Calculated properties

[PET-MAD-S 1.6 (machine-learned potential)] LiBaAs (P-6m2): lowest zone-center optical phonon frequency (negative if imaginary) = 85.62 1/cm
[PET-MAD-S 1.6 (machine-learned potential)] RbPb2PBr2 (P-6m2): lowest zone-center optical phonon frequency (negative if imaginary) = 31.08 1/cm
[GGA-PBE] Al2AsSb (R3m): lowest zone-center optical phonon frequency (negative if imaginary) = 60.08 1/cm
[PET-OMAD-S (machine-learned potential)] wurtzite indium antimonide, -2% equibiaxial strain in (0001): lowest zone-center optical phonon frequency (negative if imaginary) = 32.42 1/cm
[GGA-PBE] HfTi5N6 (P-1) (remark: doubtful: it relaxed to a cell whose proportions differ from the given one's by over 8%): lowest zone-center optical phonon frequency (negative if imaginary) = 139.1 1/cm
[EAM (force field)] Zr2Ta3 (R-3m): lowest zone-center optical phonon frequency (negative if imaginary) = 105.0 1/cm
[GFN1-xTB (tight binding)] osbornite (titanium nitride), +1.5% equibiaxial strain in (001), other strain components zero: lowest zone-center optical phonon frequency (negative if imaginary) = 246.0 1/cm
[EAM (force field)] Fe6Co (C2/m): lowest zone-center optical phonon frequency (negative if imaginary) = 101.0 1/cm
[GGA-PBEsol] Al6P2AsSb3 (Pmm2): lowest zone-center optical phonon frequency (negative if imaginary) = 49.05 1/cm
[GGA-PBE] SnGe2Si3N8 (Pm), -1% uniaxial strain along [001]: lowest zone-center optical phonon frequency (negative if imaginary) = 88.22 1/cm, average high-frequency dielectric constant = 4.980, mean long-wavelength refractive index = 2.232
[CHGNet 0.3.0 (machine-learned potential)] strontium orthotellurate (Sr3TeO6) (R-3): lowest zone-center optical phonon frequency (negative if imaginary) = 75.28 1/cm
[GGA-PBE] rutile-type magnesium fluoride, +0.8% equibiaxial strain in (001): lowest zone-center optical phonon frequency (negative if imaginary) = 95.84 1/cm, average high-frequency dielectric constant = 1.968 [measured: unstrained MgF2 (rutile, P42/mnm): electronic permittivity = 1.9]
[MACE-MPA-0 (machine-learned potential)] TaIrAl2 (I-4m2): lowest zone-center optical phonon frequency (negative if imaginary) = 87.55 1/cm
[GGA-PBEsol] Ge2Si (Fm-3m): lowest zone-center optical phonon frequency (negative if imaginary) = 139.0 1/cm
[r²SCAN+D3(BJ)-ATM] InGaAl2N4 (I-4), -2.4% strain applied along the [100] axis: lowest zone-center optical phonon frequency (negative if imaginary) = 180.3 1/cm, average high-frequency dielectric constant = 5.156, mean long-wavelength refractive index = 2.271
[GGA-PBE] Zr4AlN3 (P6_3/mmc): lowest zone-center optical phonon frequency (negative if imaginary) = 49.95 1/cm
[GGA-PBEsol] rosiaite-type lead metaantimonate: lowest zone-center optical phonon frequency (negative if imaginary) = 75.97 1/cm, average high-frequency dielectric constant = 4.514, mean long-wavelength refractive index = 2.125 [measured: refractive index = 1.92 (at 589 nm, along c, immersion in Cargille liquids)]
[r²SCAN] ordered Si0.5Ge0.5 (P-6m2), -0.5% equibiaxial strain in (10-10): lowest zone-center optical phonon frequency (negative if imaginary) = 73.95 1/cm
[GGA-PBEsol] AlBNAs (Pmm2): lowest zone-center optical phonon frequency (negative if imaginary) = 186.1 1/cm
[PET-OMat-S+D3(BJ) (machine-learned potential)] Cs2PbSnCl6 (P4/m): lowest zone-center optical phonon frequency (negative if imaginary) = -67.72 1/cm
[GGA-PBE] HfN (P63/mmc), at 5 GPa: lowest zone-center optical phonon frequency (negative if imaginary) = 128.4 1/cm
[LDA] molybdenum disulphide (MoS2), sheet, in-plane uniaxial ε = -1.6%, ⊥ shortest lattice translation: lowest zone-center optical phonon frequency (negative if imaginary) = 290.2 1/cm
[MACE-MPA-0 (machine-learned potential)] Ga7AlN2P6 (R3m): lowest zone-center optical phonon frequency (negative if imaginary) = 39.31 1/cm
[GGA-PBEsol] titanium orthosilicate (TiSiO4) (F-43m), P = 2 GPa: lowest zone-center optical phonon frequency (negative if imaginary) = -77.86 1/cm, average high-frequency dielectric constant = 2.587, mean long-wavelength refractive index = 1.608, Δn (ne − no) = 0.000